Calculated properties

VNi2Se6 (space group C2/m), on the lattice of VNi2Te6 by HSE12s → calculated band gap 0.00 eV
BaLaFeSnO6 (space group Pc), on the lattice of SrLaFeSnO6 by GGA-PBEsol → calculated band gap 0.36 eV
SnC2N2Se2 (space group P-1) by HSE → calculated band gap 2.85 eV
MgIn2O4 (space group Cmce) by vdW-DF3-opt2 → calculated band gap 0.77 eV
C6H10Se6 (space group C2), at 6 GPa by DFT-LDA → calculated band gap 0.61 eV
SrSiTaVO8 (space group P3) by mBEEF → calculated band gap 3.33 eV
PbSrSbBr (space group R3m) by rev-vdW-DF2 → calculated band gap 1.04 eV
C4H4As8 (space group P21/c) by mTASK → calculated band gap 0.92 eV
Ca2ScRuO6 (space group C2/m) by HSE → calculated band gap 1.97 eV
YAl3B4O12 (space group R32), at 16 GPa by evGW@r2SCAN → calculated band gap 9.46 eV [experiment: YAl3B4O12 (R32) at ambient pressure: optical gap 7.29 eV (vacuum-ultraviolet transmission cutoff)]
Hf4RuN4 (space group I4/m) by GGA-PBEsol → calculated band gap 0.00 eV
Re2WS4Te2 (space group P3m1) by DFT-LDA → calculated band gap 0.00 eV